- hexagonal ZrTi2(20-21) surface (No. 191): r²SCAN work function Φ 3.2 eV
- monoclinic Y5S7 (No. 12): r²SCAN average volume per atom 23 Å^3/atom
- marcasite-type RuP2 (No. 58): HSEsol average volume per atom 14 Å^3/atom [experiment: volume = 14.42 Å³/atom (diffraction)]
- hexagonal KGeP(10-11) surface (No. 186): r²SCAN (remark: may be polar) γ_surf 0.6 J/m2
- monoclinic Mo4O11 (No. 7): r²SCAN+U crystallographic density Dx 4.03 g/cm3, energy above the convex hull of competing phases 4 meV per atom
- triclinic TeSe (No. 1): a photovoltaic cell's simulation (drift-diffusion, with HSE06's gap and AMSET on r²SCAN's bands) optical-to-electrical conversion efficiency under 520 nm laser irradiation 18.0 %, FF under 520 nm laser irradiation 75 %, short-circuit current per unit incident power under 520 nm laser illumination 419 mA/W, Voc under 520 nm laser irradiation 0.57 V
- monoclinic MgTi4N5 (No. 12): r²SCAN average volume per atom 10 Å^3/atom
- chalcopyrite CdSnP2: r²SCAN modulus of rigidity 32 GPa, Young's modulus (Y) 81 GPa
- tetragonal Ag2AlBSe4 (No. 82): r²SCAN average volume per atom 22 Å^3/atom
- PdPS (Pbcn): r²SCAN+rVV10 heat of formation -0.5 eV per atom
- trigonal CS2O3F2 (No. 152): r²SCAN+rVV10 crystallographic density Dx 2.53 g/cm3, energy above the convex hull of competing phases 380 meV per atom, cohesive energy (E_coh) 3.96 eV per atom
- Sr2MnSi2O7 (P-421m): HSE06 calculated direct band gap 4.32 eV
- orthorhombic Li4Ge3 (No. 71): r²SCAN crystallographic density Dx 3.79 g/cm3, energy above the convex hull of competing phases 51 meV per atom, total DOS at the Fermi energy 0.25 per eV per atom
- Sc4ZnS2 (Cmcm), (023) surface: r²SCAN γ_surf 1.1 J/m2
- cubic Ca6VO8 (No. 225): r²SCAN bulk elastic modulus 116 GPa
- orthorhombic SrH2Cl4 (No. 43): diffusion Monte Carlo on cohesion (with LDA's fixed nodes) DMC cohesive energy 3.20 eV per atom